Calculated properties

1. CuAu-ordered InGaSb2 in P-4m2: LDA incompressibility 51 GPa
2. LaNiHgSi in Cmmm, #65, +2% biaxial strain in the (001) plane: PBE longest Si bond length in the first coordination shell 2.529 Å, strain along the (001) plane normal -2.028 %
3. Pb3GeSn2 in Imm2, #44: PBE longest Ge bond length in the first coordination shell 2.836 Å
4. Ga4TeSe3 in P3m1, -1% biaxial strain in the (0001) plane: PET-MAD-S 1.6+D3(BJ) (machine-learned potential) (remark: without LO-TO splitting) highest-frequency Γ mode without LO–TO splitting 307 1/cm
5. LiInTe2 in P3m1, #156: PBEsol a-axis lattice constant 4.506 Å, lattice parameter c 7.277 Å, ρ 4.891 g cm⁻³, average distance from each atom to its closest neighbor 2.711 Å; vs lab value: LiInTe2 (tetragonal, I-42d): density = 4.87 g/cm³
6. Pb4P in I4/mmm, #139: PBE (remark: without LO-TO splitting) highest-frequency Γ mode without LO–TO splitting 120 1/cm
7. Pt2NiCuAl5 in P3m1, at 4.5 GPa: MS2 density of states within about 0.2 eV of the Fermi energy 0.476 states/eV per atom
8. Ir: PBEsol cell volume per atom 14.1 Å³/atom; vs lab value: volume = 14.15 Å³/atom (diffraction)
9. LiInCl2 in P4/mmm, #123: PBEsol heat of formation -1.15 eV/atom
10. Rb2AgYCl6 in Fm-3m, #225: PBE0@PBE calculated band-gap energy 6.02 eV
11. AlAsO4 in I-4, #82, -1.6% biaxial strain in the (001) plane: PBEsol E(ε) − E(0) 1.159 meV per atom, average in-plane stress (tensile positive) -0.478 GPa
12. ordered Sn0.125Si0.875 in P-43m, #215, +1% biaxial strain in the (001) plane: GFN1-xTB (tight binding) cell volume per atom 23.2 Å³/atom
13. BaFe2TiO6 in R3, #146, -1% uniaxial strain along [0001]: PBEsol magnetization M 0.00 μ_B/atom
14. Sn2GeSi5 in Cm: PBE cell volume per atom 24.4 Å³/atom
15. CoIn2TiN4 in P-6m2, #187: PBEsol magnetization M 0.27 μ_B/atom
16. NbMnC in Pnc2, #30: r²SCAN density of states within about 0.4 eV of the Fermi energy 0.483 states/eV per atom, spin polarization around the Fermi energy 7.02 %, largest atomic spin magnetic moment 2.431 μ_B
17. Sr4CoPd4P5 in Cmcm: PBE largest atomic spin magnetic moment 0.470 μ_B
18. SrO in P6_3/mmc, #194, started as wurtzite: GW (G₀W₀@PBE) calculated band-gap energy 4.08 eV; vs lab value: SrO (Fm-3m): band gap = 5.7 eV
19. CuSe in Pmmn, #59, on the lattice of CuTe: LDA density of states within about 0.2 eV of the Fermi energy 0.527 states/eV per atom, Fermi-surface average of vF 4.886 10⁵ m/s
20. BaZrO3 in P4mm, #99, at 8 GPa: AM05 cell volume per atom 14.1 Å³/atom; vs lab value: BaZrO3 (Pm-3m) at ambient pressure: volume = 14.73 Å³/atom (diffraction)
21. Hf2Si4CGe5 in P3m1, #156: PET-OMat-S (machine-learned potential) lowest q = 0 optical phonon frequency ν_opt (minus sign if imaginary) 14.92 1/cm
22. TeSeO6 in Pmma, #51: PBEsol (remark: doubtful) density of states within about 0.4 eV of the Fermi energy 0.497 states/eV per atom
23. ordered WS1.5Se0.5 in P-6m2, #187, P-6m2 order with 20% unlike pairs: PBE+D3(BJ) cell volume per atom 18.0 Å³/atom
24. ordered Ge0.625Sn0.375 in P3m1, #156: PET-OMat-S (machine-learned potential) cell volume per atom 28.5 Å³/atom
25. zincblende GaN in F-43m, #216: AM05 calculated band-gap energy 1.77 eV; vs lab value: band gap = 3.3 eV (zincblende, 0 K)
26. Al, -1% biaxial strain in the (001) plane: PBE cell volume per atom 16.1 Å³/atom; vs lab value: unstrained Al (Fm-3m): volume = 16.60 Å³/atom (diffraction)
27. Zn2SeTe in P3m1, -0.5% biaxial strain in the (11-20) plane: PBEsol+U cell volume per atom 24.3 Å³/atom
28. Mo3ReS5Se3 in Cm: GFN1-xTB (tight binding) density of states within about 0.4 eV of the Fermi energy 0.258 states/eV per atom
29. chalcopyrite BeSiN2, +1.6% uniaxial strain along [001]: HSE06@PBE calculated band-gap energy 4.88 eV
30. CaZnO2 in P3m1, #156, -4.5% biaxial strain in the (11-20) plane: LDA lowest q = 0 optical phonon frequency ν_opt (minus sign if imaginary) 108.7 1/cm, mean high-frequency relative permittivity 4.288, long-wavelength refractive index n∞ averaged over polarisation directions 2.071
31. ordered AlTe0.25Se0.25S0.5 in P3m1, #156: PBE0@PBE calculated Eg (direct) 2.546 eV
32. L12 Pt3In in Pm-3m, #221, +0.8% biaxial strain in the (111) plane: revPBE DOS at the Fermi level 0.801 states/eV per atom, Fermi-surface average of vF 3.886 10⁵ m/s